At the HSE06 level, SnSi2CGe2 (P3m1) shows a calculated HOMO-LUMO energy gap ΔE_HL of 0.079 eV.

At the r2SCAN level, a (010)-oriented surface of monoclinic lithium metaborate (4.4 Å thick film) shows a calculated electronic band gap of 6.09 eV. Experimentally, bulk LiBO2 (P21/c) has an optical gap of 7.56 eV (vacuum-UV transmission cutoff).

At the LDA level, Al5In2AsSbP5 (Cm) shows an average electron effective mass of 0.34 m_e.

At the WC level, the point defect v_Ta^0 in NbTaO5 (Pm) (28 atoms/cell) (remark: doubtful: the moment doesn't fit the electron count, so bands are partly filled on this k-mesh) shows a net spin magnetic moment per cell of 4.556 μB and a largest atomic spin magnetic moment of 1.084 μB.